## Ti5WCo4 (P4/mmm)
PBEsol results
elastic constant C33: 311.3 GPa
elastic constant C44: 59.29 GPa
Poisson's ratio (Hill average): 0.370
longitudinal speed of sound in a polycrystal: 5.708 km/s
transverse speed of sound in a polycrystal: 2.591 km/s
elastic Debye temperature: 367.6 K

## silver tetrabromomercurate (I$\bar{4}$2m, no. 121), (101) slab, 10.7 Å thin film
PBEsol results
surface energy: 0.09 J/m2

## RuPtAl$_{2}$ (P4/mmm, no. 123), neutral Pt antisite on the Al site, supercell of 32 atoms
HSE06 results
density of states within about 0.4 eV of the Fermi level: 0.166 states/eV per atom

## Pd2Au (I4/mmm), neutral B interstitial, 27-atom cell
r2SCAN results
largest shift of a host atom: 0.114 Å

## CaNi3Sb2 (C2/m), (100) surface, 21.3 Å film
HSE06 results
remark: doubtful: it includes the strain energy of another functional's geometry
surface energy: 0.99 J/m2

## Ta$_{4}$FeRh (P4/mcc, no. 124), (101) slab, 3.9 Å thin film
r2SCAN results
mean distance to the nearest neighbour: 2.404 Å
distance between the film's outermost nuclei: 2.836 Å
shortest distance between two atoms: 2.216 Å

## La2GaTe (R-3m), (11-20) surface, 4.3 Å film
HSE06 results
remark: doubtful
density of states within about 0.2 eV of the Fermi level: 0.666 states/eV per atom

## manganese tungstate (P$\bar{1}$, no. 2)
PBEsol results
density of states within about 0.4 eV of the Fermi level: 0.300 states/eV per atom
largest spin moment on one atom: 3.800 μB
experiment: MnWO4 (wolframite, monoclinic P2/c): ordered moment 4.5 μB (for Mn, 9 K, neutron diffraction)

## L12 AuCu$_{3}$ (Pm$\bar{3}$m, no. 221)
HISS results
density of states within about 0.4 eV of the Fermi level: 0.214 states/eV per atom

## ScPt$_{2}$Ag (I4/mmm, no. 139)
vdW-DF-C09 results
density of states within about 0.4 eV of the Fermi level: 0.359 states/eV per atom

## NbVSb$_{4}$ (Cm, no. 8)
r2SCAN results
lattice constant a: 10.16 Å
lattice constant b: 3.646 Å
lattice constant c: 8.240 Å
density: 7.963 g/cm³
mean distance to the nearest neighbour: 2.808 Å
β of the conventional cell: 120.5 °

## avogadrite (potassium tetrafluoroborate) (Pnma, no. 62), (100) slab, 13.0 Å thin film
r²SCAN+rVV10 results
ionization potential: 8.41 eV

## W$_{2}$Si$_{3}$Ge (Amm2, no. 38), (010) slab, 4.6 Å thin film
r2SCAN results
mean distance to the nearest neighbour: 2.536 Å
distance between the film's outermost nuclei: 3.078 Å
shortest distance between two atoms: 2.482 Å

## PbBi$_{2}$Po$_{4}$ (R$\bar{3}$m, no. 166)
HSE06 results
computed smallest direct gap: 0.272 eV

## Sr$_{2}$Rh$_{4}$Sn$_{3}$Bi (P$\bar{4}$m2, no. 115), neutral Sr vacancy, supercell of 30 atoms
optB88-vdW results
density of states within about 0.4 eV of the Fermi level: 0.591 states/eV per atom

## famatinite-type Cu$_{3}$SbSe$_{4}$, Ta incorporated on the Sb sublattice, 1 out of 4
MACE-MPA-0 (machine-learned potential) results
substitution energy: -1.32 eV

## ScTi$_{4}$Ir$_{5}$ (P4/mmm, no. 123)
HSE06 results
density of states within about 0.2 eV of the Fermi level: 0.502 states/eV per atom

## Y$_{3}$ScIr$_{4}$ (P4/mmm, no. 123), neutral O at an interstitial site, supercell of 32 atoms
PBEsol results
density of states within about 0.4 eV of the Fermi level: 0.390 states/eV per atom

## Ca$_{3}$LaPt$_{2}$Si$_{2}$ (Pm, no. 6)
r2SCAN results
density of states within about 0.4 eV of the Fermi level: 0.553 states/eV per atom
shear modulus (Hill average): 22.23 GPa
Young's modulus (Hill average): 59.29 GPa
highest zone-centre vibration of the computed cell: 329.2 cm⁻¹
energy of mixing from Ca2PtSi and La2PtSi in the P21/m structure: 5.494 meV/atom
Poisson's ratio (Hill average): 0.333

## Pd$_{4}$Au$_{3}$In$_{2}$ (C2/m, no. 12)
SevenNet-l3i5 (machine-learned potential) results
formation energy: -0.37 eV/atom

## Pd5Au4Bi (P4/mmm), (110) surface, 9.5 Å film
HISS results
remark: doubtful: it includes the strain energy of another functional's geometry
surface energy: 0.89 J/m2

## La2PdIn2 (C2/m), (010) surface, 8.0 Å film
r²SCAN+SOC results
remark: doubtful: it includes the strain energy of another functional's geometry
surface energy: 0.92 J/m2

## MgPdCuO$_{4}$ (Imma, no. 74), neutral Mg antisite on the Pd site, pure-element reservoirs, 28-atom supercell
PBEsol results
remark: doubtful
formation energy: -3.93 eV

## NaRhSe$_{2}$ (R$\bar{3}$m, no. 166)
PBEsol results
volume: 20.1 Å³/atom

## cobalt (Fm$\bar{3}$m, no. 225), Hf at a substitutional site, x_Hf = 6.25%
r2SCAN results
lattice constant a: 3.574 Å
mean distance from the doped site to its 12 nearest neighbours: 2.605 Å
change in volume per atom: 5.208 %

## InGaSTe (R3m)
HSE06+D3 results
computed band gap: 1.43 eV

## BaPt$_{2}$P$_{3}$ (P2$_{1}$/c, no. 14)
PBEsol results
formation energy: -0.93 eV/atom

## NbW$_{2}$Mo$_{3}$ (Cmmm, no. 65)
PET-OMAD-S (machine-learned potential) results
volume: 15.8 Å³/atom

## WHfTeS$_{3}$ (Cm, no. 8)
rev-vdW-DF2 results
density of states within about 0.4 eV of the Fermi level: 0.499 states/eV per atom

## Zn4S2SeTe (Pmm2), neutral Se vacancy, 32-atom cell
r2SCAN results
mean outward shift of the defect site's first shell of neighbours: -0.114 Å
largest shift of a host atom: 0.670 Å

## Ti$_{6}$SnSb$_{2}$ (P$\bar{6}$2m, no. 189)
r2SCAN results
density of states within about 0.2 eV of the Fermi level: 0.597 states/eV per atom

## Mn$_{2}$Cu$_{2}$N (P4/mmm, no. 123)
PBEsol results
density of states within about 0.4 eV of the Fermi level: 0.669 states/eV per atom
spin polarisation near the Fermi level: -19.97 %
largest spin moment on one atom: 3.072 μB
energy of mixing from Cu4N and Mn4N in the Pm-3m structure: 236.4 meV/atom